Calculated properties

Calculations on a sheet of BiInTe3 with WC (remark: doubtful) yield an IP of 4.54 eV. Calculations on orthorhombic VWC [Pmn2_1] (-1.6% axial strain in the [100] direction) with PBEsol yield a density of states within about 0.2 eV of the Fermi energy of 0.516 states/eV per atom, a total energy per atom referenced to zero strain of 3.905 meV per atom and a σ (uniaxial, tension positive) of -6.741 GPa. With PBEsol, we obtain for tetragonal MgZnO2 [P4/mmm] (+1.5% axial strain in the [110] direction) (remark: without LO-TO splitting) a highest phonon wavenumber at q = 0 (without LO–TO splitting) of 504 cm⁻¹. With PBEsol, we obtain for hexagonal TiCoSi [P-62m] (-1.5% (0001) biaxial strain) an a-axis length of 5.875 angstrom, a cell parameter along the c axis of 3.739 angstrom, a mass density of 6.013 g/cc, a mean nearest-neighbour distance of 2.375 angstrom, a smallest first-neighbour distance of cobalt of 2.276 angstrom and a distance from Co to its farthest first-shell neighbor of 2.917 angstrom. With PBEsol, we obtain for tetragonal TiHfCN [P4/mmm] (-1.6% axial strain in the [001] direction) a density of states within about 0.2 eV of the Fermi energy of 0.293 states/eV per atom, a Fermi velocity averaged over the Fermi surface of 6.622 10⁵ m/s, a total energy per atom referenced to zero strain of 5.462 meV per atom and a σ (uniaxial, tension positive) of -10.48 GPa. Calculations on rhombohedral Cd2PCl [R3m] with PBEsol yield a cell volume per atom of 27.2 Å3/atom. With PBEsol, we obtain for a sheet of NbSn3S8 an electron work function of 5.96 eV. With rev-vdW-DF2, we obtain for tetragonal SnGeO2 [P4mm] a calculated minimum vertical band gap of 1.990 eV. With PBE, we obtain for trigonal BaCd2P2 [P-3m1] an elastic constant C33 of 89.85 GPa, an elastic constant C44 of 29.19 GPa, a Poisson's ratio (Hill) of 0.240, an isotropic aggregate VP of 4.171 km/s, a speed of sound (shear waves, polycrystal) of 2.441 km/s and a Debye temperature from elastic constants of 271.7 K. Calculations on orthorhombic ZrTaSi2 [Pmc2_1] with PBE yield a ΔEf of -0.65 eV atom⁻¹. With PBEsol, we obtain for tetragonal CdAlGaS4 [I-4] (-2% (110) biaxial strain) a harmonic average of the effective mass of holes over crystal directions of 0.475 m₀, a total energy per atom referenced to zero strain of 4.919 meV per atom and a half-trace of the in-plane stress tensor (compression negative) of -1.691 GPa. Calculations on monoclinic Mn2SSe [C2/m] (+1.6% strain along the [001] axis, no transverse cell relaxation) with PBEsol (remark: doubtful) yield an electron effective mass of 0.83 m₀. Calculations on rock-salt CaSe [Fm-3m] (+0.75% uniaxial strain along [110]) with SCAN yield a cell volume per atom of 26.1 Å3/atom. Calculations on tetragonal Rb2MnF4 [I4/mmm] (+0.75% (001) biaxial strain) with LDA yield a net spin moment of 0.00 Bohr magnetons per atom. Calculations on tetragonal La2TiFeO6 [P4/mmm] with revTPSS (remark: doubtful: it includes the strain energy of another functional's geometry) yield a ΔEf of -2.88 eV atom⁻¹. With rev-vdW-DF2, we obtain for tetragonal CuO [P4/nmm] a mass density of 5.587 g/cc, a mean nearest-neighbour distance of 1.946 angstrom, an a-axis length of 3.840 angstrom, a cell parameter along the c axis of 3.207 angstrom and a mean bond length between the Cu site and its 4 nearest neighbours of 1.946 angstrom. Experimentally, CuO (tenorite, C2/c) has a density of 6.509 g/cm³ (299 K, X-ray density). Calculations on hexagonal TaN [P-62m] with LDA yield a K0 of 346 GPa. In experiments on it, the bulk modulus is 288 GPa (powder, synchrotron X-ray diffraction in a diamond anvil cell). With PBEsol, we obtain for TiSi5C6 [P3m1] (remark: without LO-TO splitting) a highest phonon wavenumber at q = 0 (without LO–TO splitting) of 898 cm⁻¹. Calculations on zircon-type ZrSiO4 (+1% (100) biaxial strain) with PBE yield a harmonic average of the effective mass of holes over crystal directions of 2.279 m₀. Calculations on MgTe [F-43m] with r2SCAN yield a cell volume per atom of 33.7 Å3/atom. As measured, MgTe (P63mc) has a volume of 32.42 Å³/atom (diffraction). With rigid-ion Morse (force field), we obtain for cubic TiSiO4 [F-43m] (sheared by +1.2% between the [110] and [001] axes) a lowest zone-center optical phonon frequency (negative if imaginary) of 71.60 cm⁻¹. With revTPSS, we obtain for hexagonal Mn3Sn [P6_3/mmc] (antiferromagnetic order between adjacent (0001) planes) a density of states within about 0.2 eV of the Fermi energy of 0.602 states/eV per atom, a largest atomic spin magnetic moment of 2.015 Bohr magnetons and a total energy relative to the ferromagnetically initialized calculation of -30.54 meV per Mn atom. In experiments on Mn3Sn (P63/mmc), the ordered moment is 3 μB (for Mn, by neutron diffraction). With r2SCAN, we obtain for orthorhombic Ta2Nb4AsP5 [Imm2] a cell volume per atom of 16.2 Å3/atom. Calculations on monoclinic GaAl3N4 [Pm] (sheared by +1.2% between the [100] and [010] axes) with PET-MAD-S 1.6+D3(BJ) (machine-learned potential) yield a total energy per atom referenced to zero strain of 0.532 meV per atom and a shear stress σs of 1.334 GPa.